First-principles data

the Hf-Ru-Al compound Hf2RuAl3 [P63/mmc, #194] (ε_[11-20] = +1.2%, uniaxial) was studied in PET-OMat-S (machine-learned potential), where its atomic volume equals 16.9 Å³ per atom.

Within MS0, Mn2N [Pnnm] (+2% biaxial strain in the (001) plane) is found to have an atomic volume of 10.1 Å³ per atom.

Co2GaGe (cobalt gallium germanide) [Fm-3m, #225] was studied in r2SCAN, where its atomic volume equals 11.8 Å³ per atom.

In experiments on unstrained Bi2O2Se (I4/mmm), the volume is 18.49 Å³/atom (diffraction). Within PBEsol, bismuth oxyselenide [I4/mmm, #139] (ε_[100] = -0.8%, uniaxial) is found to have an atomic volume of 18.2 Å³ per atom.

Within r2SCAN, HfPd2NiGe2 (hafnium palladium nickel germanide) [P-4m2, #115] is found to have an atomic volume of 16.1 Å³ per atom.

Within PBEsol, Ga2Al4P3As3 [Pm, #6] (-0.5% biaxial strain parallel to (001)) is found to have an atomic volume of 21.4 Å³ per atom.

Within SevenNet-l3i5 (machine-learned potential), the Li-Bi compound LiBi [Pm-3m, #221] is found to have an atomic volume of 23.4 Å³ per atom.

lutetium(III) fluoride [P63/mmc, #194] was studied in SevenNet-0 (machine-learned potential), where its atomic volume equals 11.0 Å³ per atom.

Within PBEsol, Rh3Cd2In [P4/mmm] is found to have an atomic volume of 16.0 Å³ per atom.

In6N5As [P31m, #157] (ε_[11-20] = -1.6%, uniaxial) was studied in PBEsol, where its atomic volume equals 17.0 Å³ per atom.

InAl5PAs5 [P3m1, #156] was studied in r2SCAN, where its atomic volume equals 23.3 Å³ per atom.

Within PBEsol, Cd4AsSe2I [Ama2, #40] is found to have an atomic volume of 30.2 Å³ per atom.